InGa2AlS6 (indium gallium aluminum sulfide) (space group R3, #146) by GGA-PBE => hole mass (harmonic mean over directions) 0.622 m_e
GeSi7 (space group Pmm2, #25), at 3 GPa by LDA => lowest optical phonon at the zone centre (negative if imaginary) 104.0 cm⁻¹
V2Al intermetallic (space group P42/mnm, #136), -2.4% biaxial strain in the (001) plane by r²SCAN => density of states within about 0.4 eV of the Fermi level 0.837 states/eV per atom, energy relative to the unstrained cell 16.31 meV/atom, mean in-plane stress, positive in tension -8.198 GPa
L12 Ni3Fe (space group Pm-3m) by r²SCAN => volume 10.9 Å³/atom [experiment: volume = 11.14 Å³/atom (diffraction)]
Na2PtH6 (space group Fm-3m) by GGA-PBEsol => lowest optical phonon at the zone centre (negative if imaginary) 139.7 cm⁻¹, mean electronic relative permittivity 3.424, long-wavelength refractive index (mean over directions) 1.850, birefringence (extraordinary less ordinary index) 0.000
Hf2Ag intermetallic (space group I4/mmm, #139), at 3 GPa by GGA-PBEsol => change in volume -2.250 %
WMoN2 (tungsten molybdenum nitride) (space group P3m1, #156), -1.6% biaxial strain in the (0001) plane by GGA-PBE => strain normal to the (0001) plane 0.907 %
HfN (hafnium nitride) (space group P63/mmc, #194), -0.5% biaxial strain in the (0001) plane by r²SCAN (remark: doubtful) => mean Fermi velocity 4.981 10⁵ m/s
HgPbSe2 (mercury lead selenide) (space group P4mm, #99), at 2 GPa by vdW-DF-cx => volume 26.5 Å³/atom
PbHg3Se2Te2 (space group Cm) by HSE06@PBE => calculated band gap 0.79 eV
Sc2PbHfO6 (scandium lead hafnium oxide) (space group Pmn21, #31) by MACE-MPA-0 (machine-learned potential) (remark: without LO-TO splitting) => highest zone-center phonon 616 cm-1
Nb3Pt2Al7 intermetallic (space group Fmmm, #69) by GGA-PBE (remark: doubtful: it includes the strain energy of another functional's geometry) => formation energy -0.35 eV/atom